DFT results

Formula & Space group & Case & observed & Functional & Remark & Result \\
\hline
cubic ordered Ba₀.₅Sr₀.₅ & Pm3̄m & - & - & SCAN & - & volume 60 Å³ per atom \\
cubic MoRu & Pm3̄m & - & - & DFT (PBEsol) & - & net magnetic moment 0.1 μB per atom \\
orthorhombic Au₄InLu & Cmmm & - & - & optB86b-vdW & doubtful: it includes the strain energy of another functional's geometry & formation energy -0.5 eV per atom \\
tetragonal Pd₆SnTa & P4/mmm & - & - & HISS & - & theoretical band gap 0.0 eV \\
tetragonal AsBaCdH & P4/nmm & - & - & DD-RSH-CAM & - & theoretical smallest direct gap 1.448 eV \\
AgCuCdSiTe4 & I-4 & +2% biaxial strain in the (110) plane, other dimensions held & - & r2SCAN meta-GGA & - & energy relative to the unstrained cell 7.893 meV/atom; mean in-plane stress, positive in tension 2.035 GPa \\
rhombohedral CN₂Zn & R3̄m & - & CN2Zn (I-42d): volume = 13.16 Å³/atom (293 K, diffraction) & DFT (PBEsol) & - & volume 11 Å³ per atom \\
orthorhombic CdPb₂Sn₂Te₅ & Imm2 & - & - & DFT (PBEsol) & - & density of states within about 0.2 eV of the Fermi level 0.113 states/eV per atom \\
SrAg5 & P6/mmm & - & - & DFT (PBEsol) & without LO-TO splitting & highest zone-center phonon frequency 199 cm⁻¹ \\
Li2MgGeSe4 & I-4 & - & - & PET-OMat-S+D3(BJ) (machine-learned potential) & - & shear modulus (Hill average) 13.98 GPa; Young's modulus (Hill average) 37.21 GPa; elastic constant C11 48.15 GPa; elastic constant C12 27.36 GPa; elastic constant C13 32.75 GPa; elastic constant C33 49.30 GPa \\
tetragonal C₄HgMgN₄S₄ & I4̄ & - & - & OFR2 & doubtful: it relaxed to a cell whose proportions differ from the given one's by over 8% & theoretical band gap 2.5 eV \\
Zr3AlC & Pm-3m & - & - & DFT-LDA & - & volume 18 Å³ per atom \\
orthorhombic ordered ZnS₀.₄Se₀.₆ & Imm2 & +2.4% strain applied along the [010] axis & - & Stillinger-Weber (force field) & - & energy relative to the unstrained cell 3.207 meV/atom; uniaxial stress, positive in tension 2.038 GPa \\
tetragonal Ba₂CoNZn & P4/mmm & - & - & DFT (PBEsol) & without LO-TO splitting & highest zone-center phonon frequency 804 cm⁻¹ \\
Ba2Co3IrAs4 & C222 & - & - & BLYP & - & net magnetic moment 0.1 μB per atom \\
trigonal Ca₃STe₂ & P3̄m1 & - & - & optB88-vdW & - & formation energy -2.0 eV per atom \\
ilmenite-type O₃TiZn & - & under biaxial strain of +1.2% in the (0001) plane & - & DFT (PBEsol) & - & energy relative to the unstrained cell 3.698 meV/atom; mean in-plane stress, positive in tension 4.787 GPa \\
MnAl & Pm-3m & +1.6% biaxial strain in the (110) plane & - & MACE-MPA-0 (machine-learned potential) & - & lowest optical phonon at the zone centre (negative if imaginary) 246.0 cm⁻¹ \\
trigonal Ni₃Sr₂ & P3̄m1 & - & - & r2SCAN meta-GGA & without LO-TO splitting & highest zone-center phonon frequency 264 cm⁻¹ \\
tetragonal AuBa₂NaO₄ & P4/mmm & - & - & DFT (PBEsol) & - & elastic Debye temperature 333.6 K \\
rhombohedral Ag₃S₃SeV & R3m & - & - & DFT (PBEsol) & - & bulk modulus 29 GPa \\
SrBeSbH & P3m1 & +1.5% uniaxial strain along [0001] & - & HSE06 hybrid DFT & - & theoretical band gap 1.9 eV \\
tetragonal ordered AlP₀.₆Sb₀.₄ & I4̄m2 & - & - & DFT (PBEsol) & - & formation energy -0.3 eV per atom \\
monoclinic Be₂CdSe₃ & Cc & - & - & OFR2 & - & formation energy -0.8 eV per atom \\